## NbNS4 [P-1]
r2SCAN+rVV10 results
density ρ: 2.76 g/cm^3
E_coh: 4.59 eV atom⁻¹

## FeAsO4 [I-4]
r2SCAN+U results
largest atom-resolved magnetic moment: 3.84 Bohr magnetons
magnetization: 0.00 T
energy gain of the FM state over the most stable alternative spin configuration: -11 meV per magnetic atom
measured: FeAsO4 (P21/c): ordered moment = 4.01 μB (for Fe, 4.2 K, time-of-flight neutron powder diffraction)

## Co4C [Pm-3m]
r2SCAN results
density ρ: 8.07 g/cm^3
E_coh: 5.02 eV atom⁻¹
density of states at the Fermi level: 1.102 per eV per atom

## Rb2Au2Si [Fd-3m]
PBE results
density ρ: 5.70 g/cm^3
energy above the lowest-energy combination of other phases: 103 meV/atom
E_coh: 2.61 eV atom⁻¹

## Cs4I3Cl [P4/mmm]
a learned potential, at 300 K with vibrations, on a structure that the potential relaxed and DFT didn't results
MLIP atomic volume at room temperature with phonon contributions: 44.26 Å3/atom

## TlSe-type TlInS2 [I4/mcm]
r2SCAN+rVV10 results
remark: the crystal is unstable
energy released on O2 uptake: 4.10 eV per molecule

## CaHg2Sb [Cmcm]
r2SCAN+rVV10 results
ΔH_f: -0.49 eV atom⁻¹

## Os9Al7 [Pm-3m]
r2SCAN results
magnetic moment: 0.00 μ_B/atom